crystal  space group  system  experiment  functional  remark  result
C7H6N2  P21  -  -  HSE06+D3  -  theoretical band gap 4.36 eV
Pt₂Rh₃Fe₂  C2/m  -  -  DFT (PBEsol)  not the ground state  electronic DOS in a window of about ±0.2 eV centered on the Fermi energy 1.230 states/eV per atom; spin polarization ratio near the Fermi energy 1.12 %; maximum spin magnetic moment on a single atom 2.929 μB
TaRb₃SeTe₃  R3m  -  -  PET-OMat-S (machine-learned potential)  -  lowest zone-center optical phonon frequency (negative if imaginary) 31.14 cm^-1
CuIr₂Zr₂  C2/c  at the lattice parameters of Zr₂Co₂Cu  -  r2SCAN meta-GGA  -  electronic DOS in a window of about ±0.2 eV centered on the Fermi energy 0.717 states/eV per atom
AgCs₃Ge₄  Pmmn  -  -  MACE-MPA-0 (machine-learned potential)  -  atomic volume 38.4 Å3/atom
VTiSTe₃  P3m1  at the lattice parameters of TiTaSTe₃  -  rVV10  -  theoretical band gap 0.00 eV
ZrTiSe2Te2  P-3m1  -  -  rev-vdW-DF2  -  electronic DOS in a window of about ±0.2 eV centered on the Fermi energy 0.342 states/eV per atom
HfRb₄Se₄  I4̄2m  (001) biaxial strain, ε = +2.25%  -  MGGAC  -  theoretical direct gap Eg,dir 3.330 eV
Pb2ScBiSn2O9  Cmmm  on the lattice of Ba2ScBiSn2O9  -  r2SCAN meta-GGA  -  E_onset (α = 10 μm⁻¹) 3.143 eV; reflectivity at 589 nm 21.19 %; index of refraction at 589 nm 2.706; imaginary refractive index (589 nm) 0.000; index of refraction at 193 nm 2.146; imaginary refractive index (193 nm) 1.706
Nb10Si7  P-31m  -  -  HSE06 hybrid DFT  -  E_form -0.75 eV/atom
CaBiSeS  R3m  -  -  r2SCAN meta-GGA  -  lattice parameter a 4.431 Å; cell length c 18.64 Å; mass density 5.660 g/cm3; ⟨dNN⟩ 2.964 Å
NbW₅  P4/mmm  -  -  PET-MAD-S 1.6 (machine-learned potential)  -  lowest zone-center optical phonon frequency (negative if imaginary) 81.97 cm^-1
AgZnInSe3  Cm  -  -  DFT (PBEsol)  without LO-TO splitting  ω_max(Γ) 227 cm^-1
Pt₅SSe₈Te  P3m1  (0001) biaxial strain, ε = +1%  -  DFT-LDA  -  electronic DOS in a window of about ±0.4 eV centered on the Fermi energy 0.323 states/eV per atom
TlBaO₆I  P312  -  -  HSE06 hybrid DFT  -  theoretical direct gap Eg,dir 3.392 eV; GH 31.27 GPa; E_VRH 82.95 GPa; C11 162.9 GPa; C12 96.72 GPa; C13 44.09 GPa
H₂FeO₂  P3̄m1  -  ordered moment = 3.5 μB (for Fe, 10 K, neutron powder diffraction)  HSE06 hybrid DFT  -  maximum spin magnetic moment on a single atom 3.695 μB